tetragonal In-Tl-Bi compound In5TlBi6 [P-4m2]
functional: DFT-LDA
remark: doubtful
density of electronic states g(E) within roughly 0.4 eV on either side of the Fermi level: 0.269 states/eV per atom

trigonal molybdenum chromium nitride (Mo3CrN4) [P-3m1]
functional: r2SCAN meta-GGA
density of electronic states g(E) within roughly 0.4 eV on either side of the Fermi level: 0.553 states/eV per atom

monoclinic hafnium tantalum nitride (HfTaN) [Pm], Pm-ordered, unlike-pair fraction 42%
functional: optB88-vdW
density of electronic states g(E) within roughly 0.4 eV on either side of the Fermi level: 0.373 states/eV per atom

Sn4SSe7 [P3m1], on the lattice of W4SSe7
functional: PBE+D3(BJ)
density of electronic states g(E) within roughly 0.4 eV on either side of the Fermi level: 0.640 states/eV per atom

trigonal Nb-W-Al compound NbWAl10 [P312]
functional: rVV10
remark: doubtful
density of electronic states g(E) within roughly 0.4 eV on either side of the Fermi level: 0.292 states/eV per atom

Ti3VSi8 [C222], +2% biaxial strain in the (001) plane
functional: DFT (PBE)
density of electronic states g(E) within roughly 0.4 eV on either side of the Fermi level: 0.361 states/eV per atom

trigonal Hf4SSe6Te [P3m1], [1-100] axis strained uniaxially by +3%
functional: DFT (PBE)
density of electronic states g(E) within roughly 0.4 eV on either side of the Fermi level: 0.118 states/eV per atom

monoclinic Ta2TiCN2 [Cm]
functional: vdW-DF
density of electronic states g(E) within roughly 0.4 eV on either side of the Fermi level: 0.416 states/eV per atom

orthorhombic ordered Mo0.75W0.25Si2 [Immm], ε_biax = +1.5% in the (010) plane
functional: r2SCAN meta-GGA
density of electronic states g(E) within roughly 0.4 eV on either side of the Fermi level: 0.092 states/eV per atom
energy relative to the unstrained structure: 9.051 meV atom⁻¹
half-trace of the in-plane stress tensor (compression negative): 7.199 GPa

orthorhombic Co-Ni-Al compound CoNi7Al8 [Pmmm], ε_biax = +1% in the (001) plane
functional: LAK
density of electronic states g(E) within roughly 0.4 eV on either side of the Fermi level: 0.409 states/eV per atom
spin polarisation of the electronic states near the Fermi level: -9.59 %
maximum spin magnetic moment on a single atom: 1.240 μ_B

hexagonal lanthanum chromium germanide (LaCrGe3) [P6_3/mmc], ferromagnetic order
functional: DFT-LDA
density of electronic states g(E) within roughly 0.4 eV on either side of the Fermi level: 0.471 states/eV per atom
spin polarisation of the electronic states near the Fermi level: -5.07 %
maximum spin magnetic moment on a single atom: 1.349 μ_B
observed: LaCrGe3 (hexagonal perovskite, P63/mmc): ordered moment 1.4 μB (for Cr, 5 K, neutron powder diffraction)

monoclinic indium copper oxide (InCuO) [C2/c]
functional: PBE+U
density of electronic states g(E) within roughly 0.4 eV on either side of the Fermi level: 0.160 states/eV per atom

ζ-FeZn13, +1.6% (001) biaxial strain, out-of-plane dimension fixed
functional: r2SCAN meta-GGA
density of electronic states g(E) within roughly 0.4 eV on either side of the Fermi level: 0.269 states/eV per atom

monoclinic titanium iridium oxide (TiIr3O8) [C2/m], 10 GPa
functional: DFT (PBE)
density of electronic states g(E) within roughly 0.4 eV on either side of the Fermi level: 0.395 states/eV per atom

monoclinic zirconium aluminum carbide (ZrAl5C6) [C2/m]
functional: revPBE
density of electronic states g(E) within roughly 0.4 eV on either side of the Fermi level: 0.522 states/eV per atom

orthorhombic molybdenum ruthenium iridium oxide (MoRu2IrO8) [Cmm2]
functional: revTPSS
density of electronic states g(E) within roughly 0.4 eV on either side of the Fermi level: 0.443 states/eV per atom